First-principles data

crystal; space group; case; experimental value; theory; remark; result
BiVSe4; #187; -; -; DFT-LDA; -; "D(E) averaged from about 0.4 eV below to about 0.4 eV above EF 0.629 states/eV per atom; spin polarisation in the vicinity of the Fermi level -10.34 %; maximum site-projected spin moment 1.143 Bohr magnetons"
zinc-blende GaN(110) surface; -; d_slab = 4.8 Å; bulk GaN (cubic, F-43m): band gap = 3.23 eV (300 K); DFT (PBE); -; computed energy band gap 1.20 eV
YNbO4; #4; -; -; r2SCAN+rVV10; -; effective mass of electrons 1.54 mₑ
HfSiO4(010) surface; #65; d_slab = 13.0 Å; bulk HfSiO4 (amorphous): band gap = 6.0 eV; HSE06@PBE; -; computed energy band gap 3.48 eV
CuPt-ordered In2AsSb(11-20) surface; -; d_slab = 8.9 Å; -; DFT (PBEsol); -; surface energy 0.44 J/m^2
AlN(10-10) surface; -; d_slab = 8.1 Å; -; PET-OMAD-S (machine-learned potential); -; surface energy 2.23 J/m^2
Si3C2Ge; #156; -; -; MACE-MPA-0 (machine-learned potential); -; lowest ω_opt(Γ) (< 0 if imaginary) 98.33 cm^-1
InS; -; atomically thin sheet; -; r2SCAN meta-GGA; -; "computed largest spacing between adjacent energy levels near the Fermi level 2.474 eV; computed E_gap (HOMO-LUMO) 2.474 eV"
SrCuSb; P63/mmc; -; -; DFT (PBEsol); -; mean atomic volume 25.3 Å³/atom
TiS2; -; neutral S vacancy in a sheet, calculated in a cell of 48 atoms; -; DFT (PBE); doubtful: the moment doesn't fit the electron count, so bands are partly filled on this k-mesh; "net μ_spin per cell 0.835 Bohr magnetons; maximum site-projected spin moment 0.061 Bohr magnetons"
Cd2ZnTe3(100) surface; #44; d_slab = 4.5 Å; -; DFT (PBEsol); -; conduction band minimum below the vacuum level 3.28 eV
Al3GaAs4; #221; -; -; PET-MAD-S 1.6 (machine-learned potential); -; K0 86 GPa
In3GaSe4; Pm; sheet, 2 layers; -; r2SCAN+D3(BJ); -; computed lowest direct bandgap 1.467 eV
PbSi5C6; #6; neutral Si vacancy (site 3 of 5), 24-atom cell, chemical potentials of the pure elements; -; DFT (PBEsol); doubtful: the cell, or its vacuum, may be too small for this result; ΔEf 5.88 eV
RuAl2; -; (10-10) surface slab, slab thickness ca. 15 Å, Miller indices {211} in the underlying cubic lattice, Mg substitution at the outermost Al positions; -; DFT (PBEsol); -; "mean distance to the closest neighbouring atom 2.524 angstrom; thickness t measured between outermost atomic centres 14.47 angstrom; dNN between a substituted site and the rest of the film 2.639 angstrom"
Sn3GeSi8; #1; -; -; r2SCAN meta-GGA; -; effective mass of electrons 0.27 mₑ
IrPd2NiGe2; #11; -; -; DFT (PBE); without LO-TO splitting; maximum zone-center phonon frequency (no LO-TO splitting) 272 cm^-1
BaSrTi2O6; Amm2; P substituting for O (site 3 of 3), 4.17% P; Ba0.5Sr0.5TiO3 (alloy, Pm-3m): optical gap = 3.2 eV (film, spin-coated at 8000 rpm on Si(100), annealed 850 C, reflectance Tauc plot); DFT (PBE); -; "computed largest spacing between adjacent energy levels near the Fermi level 1.161 eV; computed E_gap (HOMO-LUMO) 0.000 eV"
InGaAl2Sb3As; Pm; -; -; PET-OMat-S (machine-learned potential); -; mean atomic volume 30.0 Å³/atom
HfTiN2; Pmmn; (010) surface, 4.4 Å film; -; DFT (PBEsol); -; D(E) averaged from about 0.2 eV below to about 0.2 eV above EF 0.429 states/eV per atom
SiGe; #15; neutral Ge antisite on the Si site, calculated in a cell of 32 atoms; -; DFT (PBEsol); -; D(E) averaged from about 0.4 eV below to about 0.4 eV above EF 0.191 states/eV per atom
wurtzite InAs(10-10) surface; #186; d_slab = 14.9 Å; InAs (wurtzite, P63mc): band gap = 0.44 eV (nanostructure, 300 K, polarized photocurrent spectroscopy); HSE03; -; computed lowest direct bandgap 0.923 eV
beta-BaZn2As2; #139; -; a = 4.12, c = 13.578 Å (powder, XRD); r2SCAN meta-GGA; -; "unit-cell parameter a 4.114 angstrom; c lattice constant 13.64 angstrom"
WTiO4; P2/c; (001) surface, 7.3 Å film; -; DFT (PBE); -; "mean distance to the closest neighbouring atom 1.901 angstrom; extent of the slab's atomic coordinates along the surface normal 6.644 angstrom; separation of the closest pair of atoms 1.794 angstrom"